{"compound": "D022 TaPd3", "method": "r2SCAN+rVV10", "net magnetic moment [μB/atom]": 0.0}
{"compound": "O2 Ru1", "space_group": "Pa-3, no. 205", "method": "vdW-DF-cx", "net magnetic moment [μB/atom]": 0.0}
{"compound": "Ga3 Sc5", "space_group": "P6_3/mcm, no. 193", "method": "r2SCAN+D4", "net magnetic moment [μB/atom]": 0.0}
{"compound": "GaMo4S8", "space_group": "F-43m", "method": "DFT (LDA)", "net magnetic moment [μB/atom]": 0.1}
{"compound": "Pd", "method": "LAK", "net magnetic moment [μB/atom]": 0.4}
{"compound": "MnI2", "space_group": "P-3m1", "method": "r2SCAN+D3", "remark": "D3 may have made this false; in its own antiferromagnetic order", "net magnetic moment [μB/atom]": 0.0}
{"compound": "CdI2-type FeI2", "method": "MS2", "net magnetic moment [μB/atom]": 0.0}
{"compound": "Ga1 Y1", "space_group": "Cmcm, no. 63", "method": "vdW-DF2", "net magnetic moment [μB/atom]": 0.0}
{"compound": "TiAl3-type VPt3", "method": "PBE+D3", "remark": "in its own antiferromagnetic order", "net magnetic moment [μB/atom]": 0.0, "experimental value": "saturation moment per atom 0.025 μB (4.2 K, high-field magnetization to 150 kOe)"}
{"compound": "Magnéli phase V5O9", "method": "PBE0", "net magnetic moment [μB/atom]": 0.5}
{"compound": "EuB6", "space_group": "Pm-3m", "method": "DFT (r2SCAN)", "net magnetic moment [μB/atom]": 1.0, "experimental value": "net moment 1 μB/atom"}
{"compound": "NaV2O4", "space_group": "C2/c", "method": "revPBE+D3", "remark": "in its own antiferromagnetic order", "net magnetic moment [μB/atom]": 0.0}
{"compound": "NiSO4", "space_group": "Cmcm", "method": "AM05", "remark": "in its own antiferromagnetic order", "net magnetic moment [μB/atom]": 0.0}
{"compound": "L12-ordered CrPt3", "method": "AM05", "net magnetic moment [μB/atom]": 0.7, "experimental value": "saturation moment per atom 0.545 μB (Cu3Au type, 0 K, ordered state)"}
{"compound": "HfMo2", "space_group": "Fd-3m", "method": "B3LYP", "net magnetic moment [μB/atom]": 0.0}
{"compound": "Ba3Cr2O8", "space_group": "R-3m", "method": "PBE+D3", "net magnetic moment [μB/atom]": 0.2}
{"compound": "tetragonal CsO2", "method": "revPBE", "net magnetic moment [μB/atom]": 0.3}
{"compound": "ZrAu2", "space_group": "I4/mmm", "method": "DFT (PBEsol)", "net magnetic moment [μB/atom]": 0.0}
{"compound": "Ag1 Ge1 Yb1", "space_group": "P-62m, no. 189", "method": "PBE0", "net magnetic moment [μB/atom]": 0.0}
{"compound": "corundum-type Ti2O3", "space_group": "R-3c, no. 167", "method": "r2SCAN+rVV10", "net magnetic moment [μB/atom]": 0.0}
{"compound": "Li1 Ni1 O4 P1", "space_group": "Pnma, no. 62", "method": "rev-vdW-DF2", "remark": "in its own antiferromagnetic order", "net magnetic moment [μB/atom]": 0.0}
{"compound": "CeIn3", "space_group": "Pm-3m", "method": "AM05", "remark": "in its own antiferromagnetic order", "net magnetic moment [μB/atom]": 0.0}
{"compound": "perovskite YTiO3", "method": "DFT (PBE)", "net magnetic moment [μB/atom]": 0.2, "experimental value": "saturation moment per atom 0.168 μB (orthorhombic GdFeO3-type perovskite, single crystal, 5 K, SQUID magnetometry)"}
{"compound": "1T-NiTe2", "method": "AM05", "net magnetic moment [μB/atom]": 0.0}
{"compound": "B4 Mn1", "space_group": "P2_1/c, no. 14", "method": "AM05", "net magnetic moment [μB/atom]": 0.0}
{"compound": "B2 RuAl", "space_group": "Pm-3m", "method": "DFT (PBE)", "net magnetic moment [μB/atom]": 0.0}
{"compound": "C15 TaCo2", "method": "DFT (r2SCAN)", "net magnetic moment [μB/atom]": 1.0}
{"compound": "Ag1 Gd1 Ge1", "space_group": "P-62m, no. 189", "method": "DFT (PBE)", "remark": "in its own antiferromagnetic order", "net magnetic moment [μB/atom]": 0.0}
{"compound": "L12 Ni3Al", "method": "BEEF-vdW", "net magnetic moment [μB/atom]": 0.2, "experimental value": "saturation moment per atom 0.0575 μB (L12)"}
{"compound": "Ru2MnGe", "space_group": "Fm-3m", "method": "HSEsol", "remark": "in its own antiferromagnetic order", "net magnetic moment [μB/atom]": 0.0}
{"compound": "full-Heusler Fe2MnSi", "method": "rVV10", "remark": "in its own antiferromagnetic order", "net magnetic moment [μB/atom]": 0.0, "experimental value": "saturation moment per atom 0.4625 μB (2 K, spontaneous magnetization)"}
{"compound": "CuAl2O4", "space_group": "Fd-3m", "method": "revTPSS", "net magnetic moment [μB/atom]": 0.1}